Task: estimate the r2SCANh result for a neutral Cd-on-Cr antisite in CdCrF6 (space group R-3) (32-atom cell).
Answer: computed width of the largest electronic gap close to EF 1.229 eV, computed gap between the highest occupied and lowest unoccupied levels 0.198 eV, total spin magnetic moment of the cell 4 μB and maximum spin magnetic moment on a single atom 1.456 μB

Task: estimate the DFT-LDA result for a tellurium-for-sulfur substitution (next to 2 Cu and 1 V) in RbCu2VS4 (space group No. 40) (1 out of 16).
Answer: computed width of the largest electronic gap close to EF 1.013 eV and computed gap between the highest occupied and lowest unoccupied levels 1.013 eV
When undoped RbCu2VS4 (Ama2) is measured, the band gap is 1.45 eV (optical measurement).

Task: estimate the DFT-LDA result for a cobalt-for-hafnium substitution in 1T-HfS2 (space group No. 164) (1 out of 9).
Answer: computed width of the largest electronic gap close to EF 0.544 eV and computed gap between the highest occupied and lowest unoccupied levels 0.000 eV
In experiments on HfS2 (P-3m1), the band gap is 1.96 eV (n-type).

Q: What does HSEsol give for a neutral arsenic monovacancy (site 2 of 4) in Ga2Al5BAs8 (space group No. 42) (32-atom simulation cell) (remark: doubtful: a hybrid seldom loses a moment, so this one has probably kept a false state from its start)?
A: The computed width of the largest electronic gap close to EF is 1.095 eV, the computed gap between the highest occupied and lowest unoccupied levels is 0.000 eV, the total spin magnetic moment of the cell is 0.000 μB and the maximum spin magnetic moment on a single atom is 0.000 μB.

Task: estimate the DFT (PBEsol) result for a radium-for-cesium substitution in CsBF4 (space group No. 62) (1 out of 4) (remark: doubtful: the cell isn't fully relaxed).
Answer: computed width of the largest electronic gap close to EF 6.486 eV and computed gap between the highest occupied and lowest unoccupied levels 0.000 eV

Q: What does HSE06 hybrid DFT give for a neutral Lu vacancy in Li3LuBr6 (space group C2) (50-atom cell)?
A: The computed width of the largest electronic gap close to EF is 3.540 eV, the computed gap between the highest occupied and lowest unoccupied levels is 0.225 eV, the total spin magnetic moment of the cell is 1 μB and the maximum spin magnetic moment on a single atom is 0.201 μB.

Task: estimate the HSE06 hybrid DFT result for an indium-for-gallium substitution in Ga2S2Te (space group No. 109) (1 out of 12).
Answer: computed width of the largest electronic gap close to EF 2.982 eV and computed gap between the highest occupied and lowest unoccupied levels 2.982 eV

Q: What does HSE06 hybrid DFT give for a hafnium-for-strontium substitution in SrAl4O7 (space group No. 15) (1 out of 4)?
A: The computed width of the largest electronic gap close to EF is 4.135 eV and the computed gap between the highest occupied and lowest unoccupied levels is 0.000 eV.
In experiments on SrAl4O7 (C2/c), the optical gap is 5.11 eV (powder, doped with 15% Dy3+, combustion synthesis, UV absorption).

Q: What does HSE06 hybrid DFT give for a calcium-for-niobium substitution in Nb2O5 (space group No. 12) (1 out of 8)?
A: The computed width of the largest electronic gap close to EF is 2.923 eV, the computed gap between the highest occupied and lowest unoccupied levels is 2.923 eV, the total spin magnetic moment of the cell is 1 μB and the maximum spin magnetic moment on a single atom is 0.562 μB.
In experiments on undoped Nb2O5 (amorphous), the band gap is 3.4 eV.

Task: estimate the r2SCAN meta-GGA result for a neutral scandium monovacancy (site 2 of 5) in ordered Sc0.875Al0.125N (space group No. 10) (32-atom simulation cell) (remark: doubtful: the moment doesn't fit the electron count, so bands are partly filled on this k-mesh).
Answer: computed width of the largest electronic gap close to EF 0.771 eV and computed gap between the highest occupied and lowest unoccupied levels 0.000 eV

Task: estimate the r2SCAN meta-GGA result for a bismuth-for-silver substitution in chalcopyrite AgAlSe2 (space group No. 122) (1 out of 8).
Answer: computed width of the largest electronic gap close to EF 0.811 eV and computed gap between the highest occupied and lowest unoccupied levels 0.537 eV
Experiment gives undoped AgAlSe2 (chalcopyrite, I-42d) a band gap of 2.55 eV.

Task: estimate the DFT-LDA result for 3R delafossite YCuO2.
Answer: computed width of the largest electronic gap close to EF 2.704 eV and computed gap between the highest occupied and lowest unoccupied levels 2.704 eV
In the lab, YCuO2 (phase not stated) shows an optical gap of 3.5 eV.

Q: What does DFT (PBEsol) give for La substituting for Sc in wolframite-type ScNbO4 (space group P2/c) (1 in 4)?
A: The computed width of the largest electronic gap close to EF is 3.470 eV and the computed gap between the highest occupied and lowest unoccupied levels is 3.470 eV.
As measured, ScNbO4 (P2/c) has an optical gap of 4.8 eV (from a fit with excitons, not a Tauc plot, at room temperature, by diffuse reflectance, on a powder).

Task: estimate the HSE06 hybrid DFT result for an arsenic-for-tellurium substitution (next to 4 Hg) in CdHgSeTe (space group No. 115) (1 out of 8).
Answer: computed width of the largest electronic gap close to EF 0.350 eV and computed gap between the highest occupied and lowest unoccupied levels 0.000 eV

Q: What does HSE06 hybrid DFT give for a boron-for-lithium substitution in antifluorite Li2O (1 out of 32)?
A: The computed width of the largest electronic gap close to EF is 5.014 eV and the computed gap between the highest occupied and lowest unoccupied levels is 5.014 eV.
In the lab, undoped Li2O (Fm-3m) shows a band gap of 8.0 eV (single crystal).

Task: estimate the HISS+SOC result for neutral titanium on the hafnium site in a sheet of HfTiSnS6 (36-atom simulation cell).
Answer: computed width of the largest electronic gap close to EF 1.692 eV and computed gap between the highest occupied and lowest unoccupied levels 1.692 eV

Task: estimate the HISS result for a fluorine-for-oxygen substitution in a sheet of H2P2ZrO6 (1 out of 18).
Answer: computed width of the largest electronic gap close to EF 5.614 eV, computed gap between the highest occupied and lowest unoccupied levels 1.467 eV, total spin magnetic moment of the cell 1 μB and maximum spin magnetic moment on a single atom 0.491 μB

Q: What does r2SCAN+rVV10 give for Sb substituting for Te (next to 1 Cd and 3 Zn) in MgCd2ZnTe4 (space group R3m) (1 in 16)?
A: The computed width of the largest electronic gap close to EF is 1.375 eV and the computed gap between the highest occupied and lowest unoccupied levels is 0.000 eV.

Task: estimate the DFT-LDA result for ordered Zr0.75Ti0.25O2 (space group No. 215).
Answer: computed width of the largest electronic gap close to EF 3.358 eV and computed gap between the highest occupied and lowest unoccupied levels 3.358 eV

Task: estimate the HSE06 hybrid DFT result for an antimony-for-phosphorus substitution in Zn2PN3 (space group No. 36) (x_Sb = 12.5%).
Answer: computed width of the largest electronic gap close to EF 3.594 eV and computed gap between the highest occupied and lowest unoccupied levels 3.594 eV
Experimentally, undoped Zn2PN3 (Cmc21) has a band gap of 3.8 eV (powder, 295 K, diffuse reflectance).

Q: What does HSE06 hybrid DFT give for a neutral fluorine monovacancy (site 2 of 3) in KFeAgF6 (space group No. 5) (27-atom simulation cell)?
A: The computed width of the largest electronic gap close to EF is 2.003 eV, the computed gap between the highest occupied and lowest unoccupied levels is 2.003 eV, the total spin magnetic moment of the cell is 13 μB and the maximum spin magnetic moment on a single atom is 4.204 μB.

Q: What does r2SCAN+SOC give for Sb substituting for P (site 1 of 8) in In3Al5P8 (space group R3m) (1 in 24)?
A: The computed width of the largest electronic gap close to EF is 0.966 eV and the computed gap between the highest occupied and lowest unoccupied levels is 0.966 eV.

Task: estimate the HSE06 hybrid DFT result for a neutral S interstitial in CdHg4SSe4 (space group Imm2) (30-atom cell).
Answer: computed width of the largest electronic gap close to EF 0.595 eV and computed gap between the highest occupied and lowest unoccupied levels 0.595 eV

Task: estimate the HSE06+D3(BJ) result for neutral selenium on the platinum site (next to 3 S and 3 Se) in TiPt2S3Se3 (space group No. 8) (27-atom simulation cell).
Answer: computed width of the largest electronic gap close to EF 1.176 eV and computed gap between the highest occupied and lowest unoccupied levels 1.176 eV

Q: What does HSE06 hybrid DFT give for Rb2OsF2Cl4 (space group No. 12) (remark: doubtful)?
A: The computed width of the largest electronic gap close to EF is 2.174 eV.

Task: estimate the DFT (PBEsol) result for RbScGeCl6 (space group No. 149).
Answer: computed width of the largest electronic gap close to EF 3.066 eV and computed gap between the highest occupied and lowest unoccupied levels 3.066 eV

Task: estimate the r2SCAN meta-GGA result for a sodium-for-magnesium substitution in chalcopyrite MgSiP2 (1 out of 16) (remark: doubtful: the moment doesn't fit the electron count, so bands are partly filled on this k-mesh).
Answer: computed width of the largest electronic gap close to EF 1.487 eV and computed gap between the highest occupied and lowest unoccupied levels 0.000 eV
Experiment gives undoped MgSiP2 (chalcopyrite, I-42d) a band gap of 2.03 eV (298 K, pseudodirect, E perpendicular to c, photoconductivity).

Q: What does DD-r2SCANH give for an indium-for-silicon substitution in Mg2SiO4 (space group No. 164) (1 out of 6)?
A: The computed width of the largest electronic gap close to EF is 5.368 eV, the computed gap between the highest occupied and lowest unoccupied levels is 2.308 eV, the total spin magnetic moment of the cell is 1 μB and the maximum spin magnetic moment on a single atom is 0.304 μB.
Measurements on undoped Mg2SiO4 (forsterite, Pnma) find a band gap of 8.8 eV (298 K, approximate value).

Q: What does M08-HX give for LiCa2AgCl6 (space group No. 146)?
A: The computed width of the largest electronic gap close to EF is 7.842 eV and the computed gap between the highest occupied and lowest unoccupied levels is 7.842 eV.

Q: What does DFT-LDA give for Y2Sc3AlN6 (space group C2)?
A: The computed width of the largest electronic gap close to EF is 0.247 eV and the computed gap between the highest occupied and lowest unoccupied levels is 0.247 eV.

Q: What does HISS give for F substituting for N in InN (space group F-43m) (1 in 16)?
A: The computed width of the largest electronic gap close to EF is 0.834 eV and the computed gap between the highest occupied and lowest unoccupied levels is 0.256 eV.
Experiment gives undoped InN (zincblende, F-43m) a band gap of 0.61 eV (direct).

Q: What does HSE06 hybrid DFT give for an indium-for-zinc substitution (site 2 of 4) in Hg3Zn4Te7 (space group No. 1) (1 out of 8)?
A: The computed width of the largest electronic gap close to EF is 0.724 eV and the computed gap between the highest occupied and lowest unoccupied levels is 0.000 eV.